- RbMn3CrO8 (R3m): r2SCAN+rVV10 max. atomic moment 2.56 μ_B, magnetization 0.00 T, lowest energy among non-FM spin configurations, referenced to FM -4 meV per magnetic atom
- BaSi₅PN₉ (Cm, #8), gap: G0W0, wavelength: 589, thickness: 500: r2SCAN with independent particles and G0W0's gap, at 589 nm refractive index at 589 nm (for photon energies below the direct gap) 1.98, double refraction at 589 nm (if that is longer than the direct-gap wavelength) 0.041
- MnPO4·H2O (C2/c): r2SCAN+U mean atomic volume 9.9 A^3/atom; vs expt.: volume = 9.76 Å³/atom (diffraction)
- Si2(CN2)N2 (Aea2): HSE06 computed minimum direct energy gap 5.82 eV
- Bi2Ge2Te5 (P3m1): HSE06 computed minimum direct energy gap 0.57 eV
- LiCaN (F-43m, #216): r2SCAN density ρ 2.42 g/cm3, decomposition energy (negative if stable) 40 meV per atom, cohesion energy 3.55 eV per atom
- Y₂Ti₂O₅S₂ (I4/mmm, #139): r2SCAN+rVV10 computed energy band gap 1.14 eV; vs expt.: band gap = 1.9 eV
- MnRuIr (P4/mmm, #123): r2SCAN mean atomic volume 13.6 A^3/atom
- FeRuIr (Amm2): r2SCAN max. atomic moment 2.94 μ_B, magnetization 0.00 T, spin polarization ratio at the Fermi energy (absolute value) 0.0 %, lowest energy among non-FM spin configurations, referenced to FM -151.7 meV per magnetic atom
- CuCoF₆ (C2, #5): r2SCAN+U density ρ 4.58 g/cm3
- CsAg₃S₂ (P6₃/mmc, #194): HSEsol mean atomic volume 33.3 A^3/atom; vs expt.: CsAg3S2 (C2/m): volume = 24.09 Å³/atom (diffraction)
- Li₉Al (P4/mmm, #123): PBE enthalpy of formation -0.03 eV per atom
- KBaAs (P4/nmm, #129): DD-RSH-CAM with spin-orbit coupling computed energy band gap 1.21 eV
- ClF2 (P1): r2SCAN+rVV10 net magnetic moment μ 0.00 Bohr magnetons per atom
- VMnP2 (Pmc21): r2SCAN density ρ 5.16 g/cm3, cohesion energy 4.38 eV per atom, electronic density of states at the Fermi level N(EF) 0.322 per eV per atom
- Rb₅TlO₄ (Pmmn, #59): r2SCAN (remark: the crystal is unstable) O₂ release energy 3.92 eV per molecule